With CHGNet 0.3.0 (machine-learned potential), we obtain for wurtzite AlAs (space group No. 186) a K0 of 59 GPa. As measured, AlAs (F-43m) has a bulk modulus of 74 GPa (X-ray diffraction in a diamond anvil cell). With r2SCAN+D4, we obtain for L12 InAg3 ((111)-plane biaxial strain: +1.6%) a density of states within about 0.2 eV of the Fermi energy of 0.289 states/eV per atom, an average Fermi velocity of 12.60 10⁵ m/s and an average in-plane normal stress (+ tensile, − compressive) of 1.708 GPa. Calculations on CoRu (space group No. 10) with LDA yield a density of states within about 0.2 eV of the Fermi energy of 1.354 states/eV per atom and a largest on-site spin moment of 0.000 μ_B. With PBE+D3(BJ), we obtain for MoTaS4 (space group No. 6) ((001)-plane biaxial strain: -1.2%) a d_max from Mo to its first coordination shell of 2.415 Å and a lattice strain perpendicular to the (001) planes of 0.421 %. With PBEsol, we obtain for 2H-Si ((0001)-plane biaxial strain: +3%) (remark: without LO-TO splitting) a highest Γ-point phonon frequency of 490 cm⁻¹. Experiment gives unstrained Si (4-layer polytype, P63/mmc) a highest zone-centre phonon of 516 cm⁻¹ (powder, Raman at room temperature). With PW91, we obtain for K4PBr (space group R-3m) (remark: doubtful) a density of states within about 0.2 eV of the Fermi energy of 0.117 states/eV per atom. With PET-OMat-S+D3(BJ) (machine-learned potential), we obtain for rhombohedral Al4C3 (+3% biaxial strain in (0001), no Poisson relaxation) an E_strained − E_unstrained of 26.66 meV atom⁻¹ and an average in-plane normal stress (+ tensile, − compressive) of 11.63 GPa. Calculations on PtCoSi4 (space group No. 123) with PBEsol (remark: without LO-TO splitting) yield a highest Γ-point phonon frequency of 419 cm⁻¹.